TiCoNiCu (Pmmm), Zn substituting for Cu, 1 in 8 by r2SCAN -> lattice parameter a 3.313 angstrom, unit-cell edge length b 3.660 angstrom, lattice parameter c 3.841 angstrom, doped-site bond distance d_avg, averaged over the 12 nearest neighbours 2.569 angstrom, relative change in volume per atom 0.582 %
LiUN2 (I41/amd) by PBEsol -> lattice parameter a 4.324 angstrom, lattice parameter c 11.02 angstrom; vs measured: a = 4.391, c = 11.044 Å (diffraction)
CaTl2O4 (Cmcm), Mg-on-Ca substitution, 1 in 6 by HSE06 -> lattice parameter a 3.301 angstrom, unit-cell edge length b 10.97 angstrom, lattice parameter c 10.48 angstrom, doped-site bond distance d_avg, averaged over the 6 nearest neighbours 2.326 angstrom, relative change in volume per atom -1.325 %
Ba3Zn4Ga2 (C2/m) by r2SCAN -> lattice parameter a 12.66 angstrom, unit-cell edge length b 4.409 angstrom, lattice parameter c 9.260 angstrom
TaNbO5 (P21/m) by r2SCAN -> lattice parameter a 3.918 angstrom, unit-cell edge length b 3.833 angstrom, lattice parameter c 12.99 angstrom, ρ 6.027 g/cm³, average nearest-neighbour interatomic distance 1.880 angstrom, conventional-cell β 90.07 degrees
RbIn5S8 (C2/m) by r2SCAN -> lattice parameter a 19.12 angstrom, unit-cell edge length b 3.884 angstrom, lattice parameter c 9.346 angstrom; vs measured: a = 18.953, b = 3.846, c = 9.208 Å (cell quoted from ICSD 40877, on the paper's own axes)
BaFe2Al9 (P6/mmm), Mn substituting for Fe, 25% Mn by PBEsol -> lattice parameter a 7.976 angstrom, lattice parameter c 3.888 angstrom, doped-site bond distance d_avg, averaged over the 9 nearest neighbours 2.470 angstrom, relative change in volume per atom 0.726 %
PoS2 (Fm-3m) by r2SCAN -> lattice parameter a 6.646 angstrom, ρ 6.180 g/cm³, average nearest-neighbour interatomic distance 2.878 angstrom, average distance from S to its 4 nearest neighbors 2.878 angstrom
Nb2WSi6 (C222), Al-on-Si substitution (next to 2 Nb, 9 Si and 3 W), 16.7% Al by r2SCAN -> lattice parameter a 4.757 angstrom, unit-cell edge length b 8.284 angstrom, lattice parameter c 6.586 angstrom, doped-site bond distance d_avg, averaged over the 14 nearest neighbours 2.842 angstrom, relative change in volume per atom 2.088 %
La3CuSnSe7 (P63), Bi substituting for Se (site 1 of 3), 1 in 14 by r2SCAN -> lattice parameter a 10.90 angstrom, lattice parameter c 6.426 angstrom, average distance from the dopant site to its nearest neighbor 2.715 angstrom, relative change in volume per atom 3.165 %
ScAl3N4 (P3m1), Hg-on-Al substitution (site 4 of 6), 1 in 18 by r2SCAN -> lattice parameter a 3.215 angstrom, lattice parameter c 20.74 angstrom, doped-site bond distance d_avg, averaged over the 4 nearest neighbours 2.284 angstrom, relative change in volume per atom 2.074 %
LaScCu4 (Cmmm) by r2SCAN -> lattice parameter a 4.249 angstrom, unit-cell edge length b 7.364 angstrom, lattice parameter c 6.897 angstrom
AlB2-type TaB2 (P6/mmm), Ce substituting for Ta, 25% Ce by r2SCAN -> lattice parameter a 3.140 angstrom, lattice parameter c 3.502 angstrom, doped-site bond distance d_avg, averaged over the 12 nearest neighbours 2.548 angstrom, relative change in volume per atom 9.691 %
Ca3Pt7Zn2 (C2/m), Cd substituting for Zn, 1 in 6 by r2SCAN -> lattice parameter a 9.478 angstrom, unit-cell edge length b 5.471 angstrom, lattice parameter c 9.055 angstrom, doped-site bond distance d_avg, averaged over the 6 nearest neighbours 2.686 angstrom, relative change in volume per atom 1.092 %
Co4AgAl5 (P4/mmm), Cu substituting for Ag, 1 in 4 by PBEsol -> lattice parameter a 2.823 angstrom, lattice parameter c 15.10 angstrom, doped-site bond distance d_avg, averaged over the 12 nearest neighbours 2.763 angstrom, relative change in volume per atom -1.255 %
Li3BrI2 (Imm2) by HSE06 -> lattice parameter a 4.406 angstrom, unit-cell edge length b 13.23 angstrom, lattice parameter c 6.195 angstrom, ρ 3.260 g/cm³, average nearest-neighbour interatomic distance 2.618 angstrom, minimum atomic pair distance r_min 2.538 angstrom